When TaPb2LaO6 [I4/m, #87] is calculated with HSE06 (remark: doubtful: it includes the strain energy of another functional's geometry), the formation energy is -2.33 eV/atom.

When nickel (Ni) (+1.5% uniaxial deformation along [111]) is calculated with MACE-MPA-0 (machine-learned potential), the volume is 11.0 Å³/atom. In experiments on unstrained Ni (Fm-3m), the volume is 10.94 Å³/atom (diffraction).

When Co5CrTi6 [Cmmm, #65] is calculated with MACE-MPA-0 (machine-learned potential) (remark: without LO-TO splitting), the highest zone-center phonon frequency is 327 cm-1.

When Ni3CoNb2 [Cmmm, #65] is calculated with r2SCAN, the density of states within about 0.2 eV of the Fermi level is 1.040 states/eV per atom.

When Ru2As3Bi [Pm] is calculated with r2SCAN, the formation energy is -0.25 eV/atom.

When Ag3Cd [Pm-3m, #221] is calculated with vdW-DF-cx, the density of states within about 0.2 eV of the Fermi level is 0.261 states/eV per atom, the mean Fermi velocity is 13.11 10⁵ m/s, the shear modulus (Hill average) is 31.64 GPa, the Young's modulus (Hill average) is 86.21 GPa, the elastic constant C11 is 121.0 GPa and the elastic constant C12 is 95.86 GPa.

We ran SCAN+rVV10 on AlYPAs [Cm, #8] and found that its computed smallest direct gap is 0.388 eV.

When β-boric oxide [Cmc21, #36] is calculated with MACE-MPA-0 (machine-learned potential), the energy relative to the P3121 structure is 9.36 meV/atom.

We ran HSE06 on n = 2 Ruddlesden–Popper Ti2Sr3O7 and found that its lattice constant a is 3.895 Å, its lattice constant c is 20.32 Å, its density is 5.069 g/cm³, its mean distance to the nearest neighbour is 2.106 Å, its shortest distance from Sr to its first shell of neighbours is 2.491 Å and its longest distance from Sr to its first shell of neighbours is 2.760 Å. In the lab, it shows a = 3.9 Å (Ruddlesden-Popper n=2).

We ran LDA on MnBBiO [Pmc21] and found that its density of states within about 0.4 eV of the Fermi level is 0.460 states/eV per atom and its largest spin moment on one atom is 3.510 μB.

When CClSb [I4mm, #107] (P = 1.5 GPa) is calculated with HSE06+D3, the elastic constant C44 is -3.19 GPa.

When metallic lithium (Li) [I4/mmm, #139] is calculated with PBEsol, the density of states within about 0.4 eV of the Fermi level is 0.482 states/eV per atom, the shear modulus (Hill average) is 5.27 GPa, the Young's modulus (Hill average) is 14.05 GPa, the elastic constant C11 is 23.76 GPa, the elastic constant C12 is 4.85 GPa and the elastic constant C13 is 13.61 GPa. As measured, Li (Im-3m) has a shear modulus of 4.22 GPa and a Young's modulus of 10.7 GPa (298 K, Hill average of elastic constants measured by nanoindentation).

We ran HSE06 on PtNb5 [C2/m, #12] and found that its density of states within about 0.2 eV of the Fermi level is 0.574 states/eV per atom, its shear modulus (Hill average) is 66.26 GPa, its Young's modulus (Hill average) is 179.7 GPa, its Poisson's ratio (Hill average) is 0.356, its longitudinal speed of sound in a polycrystal is 5.296 km/s and its transverse speed of sound in a polycrystal is 2.507 km/s.

We ran r2SCAN on PdFeSe4 [P-1, #2] and found that its density of states within about 0.4 eV of the Fermi level is 0.579 states/eV per atom and its energy relative to the P21/c order is 3.625 meV/atom.

We ran SOGGA11 on Co3Ge [Cmcm, #63] (FM ordering) and found that its volume is 12.0 Å³/atom.

When GaNiAgSc [F-43m, #216] is calculated with PET-OMat-S (machine-learned potential), the bulk modulus is 110 GPa.